Calculated properties

rammelsbergite (NiAs2); MS2; N(E) within ~0.4 eV of EF 0.334 states/eV per atom
Fe [Fm-3m], (001) slab, film thickness 13.6 Å; LDA (remark: doubtful); N(E) within ~0.2 eV of EF 1.854 states/eV per atom
BN [P-6m2], atomically thin sheet, thickness of 2 layers; HSEsol; theoretical min. direct gap 5.914 eV [lab value: BN (hexagonal (h-BN), P63/mmc): smallest direct gap = 6.4 eV (film, 300 K, photocurrent spectroscopy)]
La2Zr2O7 [Fd-3m]; PW91; theoretical E_gap 4.02 eV
Al2GaP3 [Cmc21]; HSE06@PBE; theoretical E_gap 2.43 eV
Ti3Ni3GeSi2 [P-6]; PBEsol; V/N 13.0 A^3/atom
TiIrSi [Pnma], (010) slab, film thickness 5.8 Å; PBEsol; ⟨dNN⟩ 2.456 Å; extent of the slab's atomic coordinates along the surface normal 4.183 Å; smallest interatomic separation 2.370 Å
Sn2Sb2SeTe4 [Cm], (010) slab, film thickness 12.2 Å; HSE06; theoretical E_gap 0.51 eV
β-Ga2O3 [C2/m], (100) surface, 5.9 Å film; LDA; VBM depth below vacuum 7.33 eV
alpha-GeSe [Pnma]; HSE06@PBE; theoretical E_gap 1.09 eV [lab value: band gap = 1.13 eV (single crystal, room-temperature absorption)]
CrMoCN [P3m1], (11-20) slab, film thickness 5.6 Å; PBE (remark: doubtful); E_surf 2.25 J/m^2
AlB3N4 [Amm2]; PET-MAD-S 1.6+D3(BJ) (machine-learned potential); V/N 7.0 A^3/atom
In2PAs [I-42d], (110) slab, film thickness 6.4 Å; PET-OMat-S (machine-learned potential); E_surf 0.54 J/m^2
In4AlP3As2 [R3m]; HSE03; theoretical E_gap 1.05 eV
FeS [P4/nmm], sheet, 3 layers; rev-vdW-DF2 (remark: doubtful); WF 5.05 eV
low cristobalite (SiO2), (001) slab, film thickness 5.3 Å; LDA; electron affinity 4.99 eV [lab value: SiO2 (amorphous): electron affinity = 0.9 eV (300 K, approximate)]